First-principles data

antimony tribromide (SbBr3) in C2/m was studied in PBE+D3(BJ), where its length of lattice vector a equals 6.980 Å, its length of lattice vector b equals 12.10 Å and its lattice constant c equals 6.810 Å. Within GGA-PBE, HfZrSi2O8 in Pm is found to have a ΔHf of -2.9 eV per atom. An atomically thin sheet of ZrSnSe4 (zirconium tin selenide) in C2/m (4 layers thick) was studied in r2SCAN+rVV10, where its average DOS within approximately ±0.2 eV of the Fermi level equals 0.150 states/eV per atom. The (100) surface of Pb3STe2 in I4/mmm (11.1 Å film) was studied in r²SCAN, where its ionisation energy equals 4.5 eV. Experimentally, La2O3 (P-3m1) has an electron affinity of 1.9 eV. The (0001) surface of hexagonal La2O3 in P-3m1 (12.1 Å film) was studied in vdW-DF2, where its electron affinity equals 1.9 eV. Within DFT-LDA, the (11-20) surface of PtNiAl3 in P3m1 (6.2 Å film) is found to have an average DOS within approximately ±0.2 eV of the Fermi level of 0.397 states/eV per atom. Experimentally, GeSe (orthorhombic (GeS-type, Pnma)) has an ionisation energy of 5.47 eV (photoemission). Within HSE06@PBE, a sheet of alpha-GeSe in Pnma (2 layers) is found to have an ionisation energy of 4.8 eV. Within GGA-PBEsol, neutral Co on the Ge site in YCo2Ge2 (yttrium cobalt germanide) in I4/mmm (25 atoms/cell) is found to have an average outward relaxation of the first-neighbor shell around the defect of -0.090 Å and a maximum host-atom displacement Δr_max of 0.096 Å. A neutral S vacancy (next to 3 Ta) in TaWS4 in P-6m2 (24-atom cell, from the pure elements) was studied in PBE+D3(BJ), where its energy of formation equals 3.2 eV. Within PBE+D3, InGaAlP3 in P3m1 is found to have a calculated minimum direct energy gap of 1.182 eV. Within GGA-PBE, PbSi3C3Sn in Pm is found to have an average DOS within approximately ±0.4 eV of the Fermi level of 0.247 states/eV per atom. Experiment gives ZrVP (Pnma) a volume of 15.39 Å³/atom (diffraction). Within GGA-PBEsol, ZrVP in Pnma is found to have a volume per atom of 15 Å^3/atom. Within DFT-LDA, the (100) facet of GaAlP2 (gallium aluminum phosphide) in Pmn21 (d_slab = 5.8 Å) is found to have an electron affinity of 4.8 eV. Within SCAN, the (010) surface of GeSi3 in Pmc21 (20.1 Å film, hydrogen-capped) is found to have an ionisation energy of 4.5 eV. Ge2SnN4 in P21/m was studied in GGA-PBE, where its crystal density equals 5.375 g/cm3, its average nearest-neighbor distance ⟨dNN⟩ equals 1.881 Å, its length of lattice vector a equals 8.350 Å, its length of lattice vector b equals 3.221 Å, its lattice constant c equals 8.418 Å and its β (conventional cell) equals 119.2 deg. the Mn-Fe-Ni compound MnFeNi2 in I-4m2 was studied in SevenNet-l3i5 (machine-learned potential), where its ΔHf equals -0.1 eV per atom.